DFT results

Calculations on a (110)-oriented c-BN surface (slab thickness = 7.7 Å) with PBE yield a calculated E$_{gap}$ of 2.44 eV. Experimentally, bulk BN (cubic, F-43m) has a band gap of 6.0 eV.
Calculations on a (010)-oriented orthorhombic ordered ZnS$_{0.5}$Se$_{0.5}$ surface (space group #26) (slab thickness = 20.5 Å) with PBE yield a calculated E$_{gap}$ of 1.59 eV.
With PBE+D3, we obtain for the (110) surface of LiZn (space group Pm-3m) (10.7 Å film) a calculated E$_{gap}$ of 0.00 eV.
Calculations on trigonal Al1 B1 N2 (space group #156) with rVV10 yield a calculated E$_{gap}$ of 4.33 eV.
Calculations on triclinic Cd1 In2 S1 Se3 (space group #1) with rSCAN yield a calculated E$_{gap}$ of 1.51 eV.
With PBE0@PBE, we obtain for a (0001)-oriented β-Si$_{3}$N$_{4}$ surface (space group #176) (slab thickness = 4.4 Å) a calculated E$_{gap}$ of 3.35 eV. Experimentally, bulk Si3N4 (amorphous) has a band gap of 5.0 eV (stoichiometric).
With PBEsol, we obtain for AlVO4 (space group I-4m2) a calculated E$_{gap}$ of 0.47 eV.
With HSE06, we obtain for a 2D form of monoclinic Ge1 Se6 Sn2 (space group #12) (1-layer) a calculated E$_{gap}$ of 1.00 eV.
Calculations on a 2D form of monoclinic Fe1 Mn1 P2 S6 (space group #5) (1-layer) with LDA yield a calculated E$_{gap}$ of 0.00 eV.
Calculations on a (100)-oriented tetragonal Ga1 O4 P1 surface (space group #82) (slab thickness = 9.9 Å) with HSE06 yield a calculated E$_{gap}$ of 5.10 eV. In experiments on bulk Ga1 O4 P1 (P3121), the band gap is 7.1 eV.
With r2SCAN, we obtain for monoclinic Al3 Co2 (space group #12) a calculated E$_{gap}$ of 0.00 eV.
With PBEsol, we obtain for a (110) thin film of Pb1 Sn1 Te2 (≈10-Å-thick layer, film plane {100} in the underlying cubic frame) a calculated E$_{gap}$ of 0.22 eV.
Calculations on a (11$\bar{2}$0)-oriented rhombohedral ordered CdS$_{0.5}$Se$_{0.5}$ surface (space group #160) (slab thickness = 6.3 Å) with HSE06@PBE yield a calculated E$_{gap}$ of 2.47 eV.
Calculations on a (001)-oriented bcc Hg surface (slab thickness = 9.4 Å) with r2SCAN+D3(BJ) yield a calculated E$_{gap}$ of 0.97 eV. Experimentally, bulk Hg (solid) has a band gap of 0 eV (a metal, no gap).
Calculations on zinc blende ZnS (space group F-43m) with HSE06@PBE yield a calculated E$_{gap}$ of 3.56 eV. In the lab, it shows a band gap of 3.6 eV (β, 0 K).
Calculations on a (100) thin film of Hf1 O2 (thickness ~12 Å, Se replacing the outermost O atoms) with LDA yield a calculated E$_{gap}$ of 0.24 eV.